* NiTa4 [Fmmm]: r2SCAN average volume per atom 17 Å^3/atom
* SeOCl2 [P21/m], pressure: 1 GPa: r2SCAN+D3(BJ) onset of the high-absorption region (α ≥ 10/μm) 3.565 eV, reflectance R at λ = 589 nm 14.83 %, n(589 nm) 2.252, extinction coefficient κ (λ = 589 nm) 0.000, n(193 nm) 1.245, extinction coefficient κ (λ = 193 nm) 0.587
* WMoSrS6 [C2/c]: r2SCAN relative energy vs. C2 ordering 0.018 meV per atom
* SnMg2Rb4Si [Amm2]: PBEsol formation energy from the elements 0.0 eV/atom
* BWO [Aea2], (100)-plane biaxial strain: -1%: DD-RSH-CAM calculated band-gap energy 4.1 eV
* SnAg3Pt4 [I4/mmm], (110)-plane biaxial strain: -1.2%: PET-OMAD-S (machine-learned potential) average volume per atom 16 Å^3/atom
* ZrRhPdPt [Pmmm]: r2SCAN calculated density 13.02 g/cm^3, average nearest-neighbor distance ⟨d_NN⟩ 2.794 Å, cell parameter a 3.937 Å, unit-cell parameter b 3.966 Å, unit cell dimension c 4.049 Å, mean Pt-site bond distance (CN = 12) 2.817 Å
* TaSrB4 [P6/mmm]: MACE-MPA-0 (machine-learned potential) K_0 183 GPa
* Ti8SiC3 [R-3m]: AM05 (remark: doubtful: it includes the strain energy of another functional's geometry) formation energy from the elements -0.5 eV/atom
* Ag2PtY3 [P4/mmm]: r2SCAN+rVV10 (remark: doubtful: it includes the strain energy of another functional's geometry) formation energy from the elements -0.7 eV/atom
* RhMn3Ti4 [P4/mmm], uniaxial [110] strain of -4.5%: r2SCAN cell parameter a 2.960 Å, unit cell dimension c 12.13 Å, calculated density 7.195 g/cm^3, average nearest-neighbor distance ⟨d_NN⟩ 2.493 Å, minimum distance from Mn to its nearest neighbors 2.454 Å, longest Mn–X distance (X = first-shell neighbor) 2.646 Å
* Ag2BaSi [R3m], cell parameters taken from BaCu2Si: r2SCAN+rVV10 mean density of states in a window of roughly ±0.2 eV centred on E_F 0.557 states/eV per atom, mean Fermi velocity ⟨v_F⟩ 5.074 10⁵ m/s
* Sm3LaN4 [Pm-3m]: PBEsol degree of spin polarisation around E_F 99.08 %, highest spin moment of any atom 5.085 μB
* Si2H2Cl4 [P21/c], uniaxial [001] strain of +1%: LDA (remark: doubtful) effective mass of electrons 1.64 mₑ
* Al3Co2Nb [P4/mmm]: SevenNet-0 (machine-learned potential) elastic stiffness c44 71.26 GPa, Hill-averaged Poisson ratio 0.395, polycrystalline longitudinal sound velocity 6.540 km s⁻¹, speed of sound (shear waves, polycrystal) 2.726 km s⁻¹, θ_D from the mean sound velocity 386.2 K
* In2YKCl6 [R3], ordered R3 structure with 60% unlike-atom pairs: HSE06 (remark: doubtful: a label or description may not fit the structure that was computed) calculated band-gap energy 4.4 eV
* ScLu2O2 [I4/mmm], cell parameters taken from Lu2BiO2: PBEsol (remark: doubtful: a control may not isolate what it is meant to, or may not be quite as described) Voigt–Reuss–Hill shear modulus 28.82 GPa, Hill Young's modulus E_H 73.02 GPa
* C18H10S4 [P-1], pressure: 8 GPa: SCC-DFTB+LJ (tight binding) (remark: doubtful) direction-averaged hole mass m_h (harmonic mean) 1.227 mₑ
* Pt2Mo3W3 [P-4m2], (001)-plane biaxial strain: +1.2%: LAK mean density of states in a window of roughly ±0.2 eV centred on E_F 0.717 states/eV per atom
* Cu3Co [Cmcm], +−+− spin arrangement: HISS total magnetic moment per atom 0.0 μ_B/atom
* Zn2Cd3Se4Te [Imm2]: Stillinger-Weber (force field) Voigt–Reuss–Hill shear modulus 28.99 GPa, Hill Young's modulus E_H 74.82 GPa, Hill-averaged Poisson ratio 0.290, polycrystalline longitudinal sound velocity 4.158 km s⁻¹, speed of sound (shear waves, polycrystal) 2.260 km s⁻¹, θ_D from the mean sound velocity 251.3 K
* HgS [R3m]: Stillinger-Weber (force field) average volume per atom 25 Å^3/atom [experiment: HgS (F-43m): volume 25.05 Å³/atom (diffraction)]
* CuPd2Pt3 [P-3m1], pressure: 3 GPa: r2SCAN calculated band-gap energy 0.0 eV
* Al2RuSr [Cmcm]: MACE-MPA-0 (machine-learned potential) K_0 51 GPa